Simulation summary

ordered HfS<sub>1.75</sub>Se<sub>0.25</sub> (P3m1, #156) | r²SCAN+rVV10 | V/N 22.7 Å3/atom
LiPtGaCl6 (P-31c) | MACE-MPA-0 (machine-learned potential) | min. optical phonon freq. at Γ (imag. as negative) -119.6 cm-1
Pb<sub>2</sub>Te<sub>3</sub>Zn (I4/mmm, #139) | PET-MAD-S 1.6 (machine-learned potential) | elastic stiffness c44 6.31 GPa | Voigt-Reuss-Hill Poisson ratio ν<sub>VRH</sub> 0.294
AlBNP (P-6m2), +1% biaxial strain in the (0001) plane | PBE+D3(BJ) | energy relative to the unstrained structure 5.114 meV atom⁻¹ | mean in-plane normal stress in the tension-positive convention 5.744 GPa
ordered MgSe<sub>0.75</sub>S<sub>1.25</sub> (P1, #1) | MACE-MPA-0 (machine-learned potential) (remark: without LO-TO splitting) | highest optical phonon frequency at Γ 440 cm-1
hexagonal MoP, -0.5% biaxial strain in the (0001) plane | DFT-PBE | N(E) within ~0.2 eV of E<sub>F</sub> 0.388 states/eV per atom | average electron speed at the Fermi level 6.252 10⁵ m/s | energy relative to the unstrained structure 0.836 meV atom⁻¹ | mean in-plane normal stress in the tension-positive convention -1.900 GPa
LaLuO<sub>3</sub> (P3m1, #156), +1% biaxial strain in the (0001) plane | HSE03 | calculated band gap 5.03 eV [experimental value: unstrained LaLuO3 (perovskite, Pnma): optical gap 5.6 eV]
O<sub>3</sub>SrTi (Imma, #74), -0.5% uniaxial strain along [100] | DFT-PBEsol | distance from Ti to its farthest first-shell neighbor 1.955 Å | average Poisson strain 0.121 %
Fe2PCl, sheet, on the lattice of Fe2AsCl | DFT-PBEsol | average nearest-neighbor distance 2.295 Å | out-of-plane distance between the outermost atoms 3.172 Å | avg. NN distance at the P site (4 neighbors) 2.267 Å
MnFeNi6 (P4/mmm), -3% biaxial strain in the (001) plane | PET-OMat-S (machine-learned potential) | energy relative to the unstrained structure 16.43 meV atom⁻¹ | mean in-plane normal stress in the tension-positive convention -8.532 GPa
Ga2AlNAs2 (P3m1), -0.75% biaxial strain in the (0001) plane | PBEsol+D3(BJ) | calculated band gap 0.00 eV
cubic Ba2CoMoO6 (Fm-3m, No. 225) | DFT-PBEsol | V/N 12.8 Å3/atom [experimental value: volume 13.22 Å³/atom (diffraction)]